Calculated properties

AlGe₃C₃N in Pm
functional: HSE
calculated minimum direct band gap: 3.77 eV
calculated energy gap including spin-orbit interaction: 2.77 eV

Ag₂BaTe₂ in Pnma
functional: r²SCAN
net magnetic moment μ: 0.00 μ_B/atom

BiCoO₅As in P-1
functional: r2SCAN+U, with HSE06's ε∞
top of the phonon spectrum at Γ with the LO–TO correction applied: 879 cm⁻¹
inverse effective dielectric constant (1/ε∞ − 1/ε_0): 0.171

Pt₂NaSe₃ in P6₃mc
functional: AMSET without the carriers' screening of phonons (r2SCAN's bands fitted to HSE06's, with spin-orbit coupling)
electron mobility at 900 K (AMSET): 21 cm2/V·s
AMSET power factor at 900 K and optimal electron doping: 33.5 μW/(cm K²)
thermoelectric power from AMSET for 10¹⁹ electrons/cm³ at 900 K: -497 μV K⁻¹
peak n-type ZT at 900 K with an assumed lattice thermal conductivity: 1.55
μe (AMSET, 900 K, second-best axis): 29 cm2/V·s
1/τ_POP (electrons, pure crystal, 900 K): 115.4 per ps

In2SnO5 in I41/amd, (112) surface
functional: r²SCAN
specific surface energy: 1.01 J m⁻²

MoSn₃O₆ in C2/c
functional: r2SCAN+rVV10
D_calc: 5.60 g/cm³
energy above the lowest-energy combination of other phases: 109 meV atom⁻¹
atomization energy per atom: 5.06 eV atom⁻¹

InZn₃CuS₅ in C222₁
functional: r2SCANh
V/N: 20.2 Å^3/atom

SnBa₄Sb in I4mm
functional: r²SCAN
width of the energy window where the principal components of Re ε differ in sign: 0.00 eV
C*ab: 5
lightness L*: 65
a* value: 4
b* color value (+ yellow, − blue): -3
smallest principal value of ħω_p: 0.59 eV

SnInSe in R-3m
functional: HSE
calculated band-gap energy: 0.00 eV

GaScO₃ in P6₃cm
functional: HSE
calculated minimum direct band gap: 5.07 eV
calculated energy gap including spin-orbit interaction: 4.98 eV
D_calc: 4.98 g/cm³
energy above the lowest-energy combination of other phases: 3 meV atom⁻¹

BeCN₂ in I-4m2
functional: r2SCAN+rVV10
calculated minimum direct band gap: 4.52 eV

NbBiO₄ in Pnna
functional: r2SCANh
calculated band-gap energy: 4.30 eV
lab value: optical gap = 3.08 eV (at an unstated temperature, by diffuse reflectance, on a polycrystal)

ZnSc₄ in I4/mmm, wavelength: 633, thickness: 10
functional: PBEsol, for the best-conducting or the mean polarisation
remark: above a zero of ε1 at 1.86 eV that is too damped to count
Epl of the lowest plasmon mode (best-conducting or average polarization): 12.84 eV

MgAg₂SiSe₄ in I-42m
functional: HSE
calculated band-gap energy: 1.79 eV

CuNi₂Zr₂ (112) in Immm, treated as non-magnetic
functional: r²SCAN
work function φ: 3.94 eV

Sr2CaWO6 in P21/c
functional: evGW0 from r2SCAN
lowest direct quasiparticle bandgap at the evGW₀ level: 5.59 eV
lab value: band gap = 3.6 eV (powder, diffuse reflectance)